Simulation summary

derived from VASP (r²SCAN) and from the RPA on formation and cohesion (on r²SCAN's orbitals) gives monoclinic Nb6C5 an excess of the RPA's formation energy over the functional's of -0.019 eV per atom.

r²SCAN gives ScTlS2 (P63/mmc) a bulk modulus of 56 GPa.

r²SCAN predicts that TaZrSb (I4/mmm) has a volume of 21.1 Å³ per atom.

diffusion Monte Carlo on cohesion (with LDA's fixed nodes) predicts that K2Ca4Si8O21 (P-1) has a cohesive energy by diffusion Monte Carlo of 6.16 eV per atom.

r²SCAN gives Ac2Ca5 (I4/mmm) a net magnetic moment of 0.00 μB per atom.

r²SCAN+U gives CrNdTeO6 (P-31c) a bulk modulus of 154 GPa.

r²SCAN gives Mn4YBaP4 (P4/mmm) a largest atomic moment of 3.33 μB, a magnetisation of 0.00 T, a size of the spin polarisation at Fermi level of 0.00 % and a lead of parallel spins over the best other order of -195 meV per magnetic atom.

r²SCAN predicts that In3Ca (Pm-3m) (spin-unpolarized) has a volume of 25.6 Å³ per atom.

r²SCAN+U gives V2Ni2O7 (P21/c) a volume of 11.4 Å³ per atom. Experiment gives it a volume of 11.33 Å³/atom (diffraction).

r²SCAN gives Ti3CrS6 (R-3) a volume of 17.7 Å³ per atom.

r²SCAN gives ordered Mg0.25Zn0.75Se (P-43m) a shear modulus of 26 GPa and a Young's modulus of 67 GPa.

r²SCAN gives Ni2SiO4 spinel a density of 5.35 g/cm³, an energy above competing phases of 4 meV/atom and a cohesive energy of 5.58 eV/atom. Measurements on it find a density of 5.348 g/cm³ (γ (spinel), 296 K, X-ray diffraction).